AlZnLi2 (F-43m) by r2SCAN with the coupling to phonons -> electronic specific heat coefficient γ calculated with r2SCAN 2.86 mJ/(mol K²)
AlV4C3 MAX phase by r2SCAN -> mass per unit volume 5.33 g/cc, decomposition energy (negative if stable) 13 meV/atom, cohesive energy 6.25 eV atom⁻¹, N(EF) 0.39 per eV per atom [lab value: density = 5.16 g/cm³ (theoretical density from lattice parameters)]
L12 PbPt3 by isotropic Eliashberg theory in PBEsol, with spin-orbit coupling -> superconducting critical temperature Tc (isotropic Migdal–Eliashberg, SOC included) 0.0 K
Ti2ZrO6 (Pbcn) by r2SCAN with independent particles and HSE06's gap, at 589 nm -> birefringence at 589 nm (if below the direct band gap) 0.166, sub-direct-gap refractive index n(589 nm) 2.36
Ga2Sr2S (R-3m) by r2SCAN -> mass per unit volume 4.35 g/cc, decomposition energy (negative if stable) 31 meV/atom, cohesive energy 3.76 eV atom⁻¹, N(EF) 0.27 per eV per atom
Mg6V4O21As2 (C2/m) by r2SCAN, of the electrons alone, at long wavelengths -> refractive index 1.902, optical anisotropy Δn 0.135
Ca2MgCd3 (P63/mmc) by PBEsol -> net magnetization 0.00 μ_B/atom
NaZr3N4 (Pm-3m) by PBEsol, quasi-harmonic to first order -> αL (directional mean, 300 K, PBEsol) 9.4 ppm/K, average linear thermal expansion coefficient from 300 to 1000 K calculated with PBEsol 10.6 ppm/K, Grüneisen γ (PBEsol, 300 K) 2.28, PBEsol thermal pressure coefficient at 300 K 6.37 MPa/K
Cs3Sb2I9 (P-3m1) by r2SCAN+rVV10 -> theoretical bandgap 1.52 eV [lab value: band gap = 1.95 eV (layered polymorph, powder, UV-vis reflectance)]
BaTe2O5 (P2/c) by G0W0 from r2SCAN (with r2SCAN's spin-orbit coupling added) -> theoretical direct QP gap (G₀W₀+SOC) 4.86 eV, theoretical Eg,dir − Eg (G0W0+SOC) 0.07 eV
Mn2PbO6 (P-31m) by r2SCAN+rVV10 -> net magnetization 0.00 μ_B/atom
Ca2Ge3Te5 (Cm) by r2SCAN -> net magnetization 0.00 μ_B/atom
Cu3NaSe2 (C2/m) by r2SCAN -> volume 18.2 A^3/atom
Nb7Se2 (I4/mmm) by anisotropic Eliashberg theory in r2SCAN -> superconducting transition temperature from anisotropic Eliashberg theory with the r2SCAN functional 5.4 K
Ga2PbBr8 (C2/m) by r2SCAN, averaged at 300 K -> average hole effective mass 3.77 m_0
Ba2PCl (R-3m) by r2SCAN -> net magnetization 0.00 μ_B/atom
beta-GaS (P63/mmc) by r2SCAN+rVV10 -> volume 21.6 A^3/atom [lab value: volume = 21.57 Å³/atom (diffraction)]
VTaO5 (Pnma) by r2SCAN -> mass per unit volume 4.50 g/cc, decomposition energy (negative if stable) -39 meV/atom, cohesive energy 6.67 eV atom⁻¹
TbAs (Fm-3m) by r2SCAN -> volume 24.8 A^3/atom [lab value: volume = 24.73 Å³/atom (diffraction)]
Zn2MoO7Te (P2_1) by HSE06 -> theoretical direct gap Eg^dir 4.80 eV
WAlNaO5 (Cc) by PBEsol -> mass per unit volume 5.20 g/cc
La3SiCl3 (Pm-3m) by r2SCAN+rVV10 -> theoretical bandgap 0.00 eV
LuSeO3F (P2_1/m) by r2SCAN, of the electrons alone, at long wavelengths -> refractive index 1.703, optical anisotropy Δn 0.229
CuTc7Si13 (Cc) by HSE06 -> theoretical direct gap Eg^dir 0.91 eV
WHfSi (P-62m) by r2SCAN -> net magnetization 0.00 μ_B/atom
BiRhLa (F-43m) by PBE -> formation energy from the elements -0.72 eV atom⁻¹
YTe (P4/nmm) by PBEsol -> ωln 9.6 meV, London penetration depth λL in the clean limit 58 nm, ξ0 (clean limit) 1396 nm, product λ⟨ω²⟩ of EPC constant and mean square phonon frequency 62 meV²
HgBaO2 (R-3m) by r2SCAN -> mass per unit volume 6.44 g/cc, decomposition energy (negative if stable) -171 meV/atom, cohesive energy 3.82 eV atom⁻¹
Ag4Sr3I (R-3m) by r2SCAN+rVV10 -> formation energy from the elements -0.56 eV atom⁻¹
BeLiP (P4/nmm) by HSE06 -> formation energy from the elements -0.66 eV atom⁻¹
TlLi2Sb (Fm-3m) by HSE06 -> theoretical direct gap Eg^dir 0.51 eV, mass per unit volume 6.45 g/cc, decomposition energy (negative if stable) 31 meV/atom
AcNaS2 (R-3m) by the Bethe-Salpeter equation (on r2SCAN's bands) -> BSE-calculated electron–hole binding energy of the lowest-lying spin-singlet exciton 0.511 eV, energy offset ΔE of the lowest optically bright exciton from the lowest singlet state 0.000 meV, energy of the first non-dark singlet exciton relative to the lowest singlet 0.000 meV, total oscillator strength density of the lowest-lying bright exciton 0.27 per nm³, lowest bright exciton oscillator strength for optimally polarised light 0.4 per nm³, singlet–triplet energy gap ΔEST 125.5 meV